* pyrite-type OsS2 (Pa-3, No. 205): PET-OMat (a learned potential that was trained on PBE), at its own relaxed structure and not DFT's volume 15 Å³/atom; vs experimental value: volume = 14.79 Å³/atom (diffraction)
* zinc-blende AlP (F-43m): DFT-r2SCAN volume 21 Å³/atom
* chalcopyrite CuInSe2 (I-42d, No. 122): r2SCAN+D3 volume 24 Å³/atom; vs experimental value: volume = 24.29 Å³/atom (diffraction)
* permingeatite (Cu3SbSe4): vdW-DF2 volume 26 Å³/atom; vs experimental value: volume = 22.59 Å³/atom (diffraction)
* claudetite (As2O3) (P21/c): r2SCAN+D4 volume 16 Å³/atom; vs experimental value: volume = 15.41 Å³/atom (diffraction)
* MnI2 (P-3m1): DFT-PBEsol volume 33 Å³/atom
* NdB6 (Pm-3m, No. 221): r2SCANh volume 10 Å³/atom; vs experimental value: volume = 10.05 Å³/atom (diffraction)
* In4Te3 (Pnnm): DFT-PBE volume 34 Å³/atom; vs experimental value: volume = 31.62 Å³/atom (diffraction)
* Cr2GeC MAX phase (P63/mmc): r2SCAN0 volume 12 Å³/atom
* NbRh3 (Pm-3m): BLYP volume 15 Å³/atom; vs experimental value: volume = 14.43 Å³/atom (diffraction)
* KYbW2O8 (C2/c): revPBE+D3 volume 13 Å³/atom
* barite (BaSO4): rev-vdW-DF2 volume 14 Å³/atom; vs experimental value: volume = 14.45 Å³/atom (diffraction)
* ScNi2 (Fd-3m): r2SCAN+D3 volume 13 Å³/atom; vs experimental value: volume = 13.72 Å³/atom (diffraction)
* CsErZnTe3 (Cmcm, No. 63): revTPSS volume 36 Å³/atom; vs experimental value: volume = 35.01 Å³/atom (153 K, diffraction)
* Co2Al5 (P63/mmc, No. 194): vdW-DF2 volume 14 Å³/atom; vs experimental value: volume = 13.67 Å³/atom (diffraction)
* 3R-CuGaO2: BEEF-vdW volume 12 Å³/atom; vs experimental value: volume = 11.32 Å³/atom (diffraction)
* Ga4SnS7 (Pc, No. 7): optB88-vdW volume 24 Å³/atom; vs experimental value: volume = 22.91 Å³/atom (293 K, diffraction)
* beta-AgI (P63mc, No. 186): DFT-r2SCAN volume 36 Å³/atom; vs experimental value: volume = 34.03 Å³/atom (diffraction)
* monoclinic Ag3VO4: rVV10 volume 15 Å³/atom; vs experimental value: volume = 14.55 Å³/atom (153 K, diffraction)
* Sc5Si3 (P63/mcm, No. 193): DFT-PBEsol volume 19 Å³/atom
* Laves phase CsBi2: BEEF-vdW volume 41 Å³/atom
* Cr5B3 (I4/mcm, No. 140): optB88-vdW volume 9 Å³/atom; vs experimental value: volume = 9.91 Å³/atom (diffraction)
* AgIO3 (Pca21, No. 29): revPBE volume 19 Å³/atom; vs experimental value: volume = 15.94 Å³/atom (diffraction)
* LaAu2Ge2 (I4/mmm, No. 139): rev-vdW-DF2 volume 21 Å³/atom
* SrO2 (I4/mmm): LAK volume 14 Å³/atom; vs experimental value: volume = 13.76 Å³/atom (diffraction)
* HgSO4 (Pmn21, No. 31): PET-OMATPES (a learned potential that was trained on r2SCAN), at its own relaxed structure and not DFT's volume 13 Å³/atom; vs experimental value: volume = 12.59 Å³/atom (diffraction)
* Ba3P3O10Cl (Pca21, No. 29): AM05 volume 17 Å³/atom; vs experimental value: volume = 16.64 Å³/atom (293 K, diffraction)
* kagome-staircase Ni3V2O8: BEEF-vdW volume 11 Å³/atom; vs experimental value: volume = 10.70 Å³/atom (299 K, diffraction)
* Ba2V2Te2O11 (P21/m, No. 11): HSE06+D3 volume 16 Å³/atom; vs experimental value: volume = 16.18 Å³/atom (293 K, diffraction)
* tetragonal CaWO4: vdW-DF3-opt2 volume 13 Å³/atom; vs experimental value: volume = 13.03 Å³/atom (diffraction)
* ilmenite NiTiO3 (R-3): PBE+D3 (remark: D3 may have made this false) volume 10 Å³/atom; vs experimental value: volume = 10.08 Å³/atom (diffraction)
* cubic Laves phase LuAl2 (Fd-3m): DFT-PBEsol volume 19 Å³/atom